Compound & Symmetry & Case & Method & Remark & Result & expt. \\
\hline
SrPbGe2O6 & Fm-3m & - & MACE-MPA-0 (machine-learned potential) & - & formation energy per atom -1.9 eV per atom & - \\
Ca2GeO4 & No. 139 & at 16 GPa & HSE06 & - & cell volume per atom 11 Å3/atom & Ca2GeO4 (Pnma) at ambient pressure: volume = 14.46 Å³/atom (295 K, diffraction) \\
pyrochlore Bi2Ir2O7 & - & +1.5% biaxial strain in the (111) plane & WC & - & electronic DOS in a window of about ±0.4 eV centered on the Fermi energy 0.346 states/eV per atom; ΔE vs. the undeformed cell 5.501 meV/atom; direction-averaged in-plane stress σip (positive for tension) 4.921 GPa & - \\
Ba2SrZr2SnO9 & P-3m1 & - & PBEsol & - & CBM effective mass 0.76 m₀ & - \\
Fe5Pt4Ni & No. 123 & +0.75% uniaxial strain along [001] & PBEsol & doubtful & ΔE vs. the undeformed cell 0.518 meV/atom & - \\
Ga5P2AsSb2 & No. 44 & - & r2SCAN & - & longitudinal wave velocity of the polycrystalline aggregate 5.037 km/s; polycrystalline transverse sound velocity 2.979 km/s; Debye temperature (elastic) 340.6 K & - \\
Ru2Al2Co & No. 160 & on the lattice of Ru2Rh2Co & r2SCAN & - & computed Eg 0.0 eV & - \\
CrS & No. 194 & -1.2% biaxial strain in the (0001) plane & PBEsol+SOC & - & net magnetization 0.0 μB per atom & - \\
Ta8W & No. 139 & - & PET-MAD-S 1.6 (machine-learned potential) & - & Hill-averaged shear modulus GH 40.78 GPa; VRH Young's modulus 111.8 GPa; elastic stiffness constant C11 179.8 GPa; elastic stiffness constant C12 126.4 GPa; elastic stiffness constant C13 125.2 GPa; elastic stiffness constant C33 182.2 GPa & - \\
CsGdTe2 & No. 194 & - & r2SCAN & - & cell volume per atom 40 Å3/atom & - \\
GdCuO2 & No. 166 & - & r2SCAN & - & cell volume per atom 16 Å3/atom & - \\
Fe3Co3Ni & No. 107 & -1.2% biaxial strain in the (110) plane & SevenNet-l3i5 (machine-learned potential) & doubtful: it relaxed to a cell whose proportions differ from the given one's by over 8% & cell volume per atom 11 Å3/atom & - \\